DFT results

## monoclinic H4FeO2Cl2 (space group No. 12), (010) in-plane biaxial strain of +1%
GGA-PBEsol results
cell length a: 7.572 Å
unit cell dimension b: 8.312 Å
lattice constant c: 3.488 Å
crystal density: 2.500 g/cm^3
average nearest-neighbor distance: 1.360 Å
minimum distance from Cl to its nearest neighbors: 2.135 Å
experimental value: H4FeO2Cl2 (C2/m): a = 7.352, b = 8.561, c = 3.637 Å (298 K, X-ray powder diffraction, on the paper's own axes); unstrained H4FeO2Cl2 (C2/m): density = 2.358 g/cm³

## rock-salt SrSe
GGA-PBE results
volume: 31.2 Å³ per atom
experimental value: volume = 30.23 Å³/atom (diffraction)

## rhombohedral InSb3S6 (space group No. 160)
vdW-DF-C09 results
effective mass of electrons: 0.22 m_e

## fluorite-type PtAl2 (space group Fm-3m)
WC results
density of states within about 0.2 eV of the Fermi energy: 0.393 states/eV per atom
mean Fermi velocity ⟨vF⟩: 9.945 10⁵ m/s
Hill shear modulus: 39.30 GPa
Young's modulus (Voigt–Reuss–Hill average): 107.1 GPa
elastic constant C11: 176.2 GPa
elastic constant C12: 106.4 GPa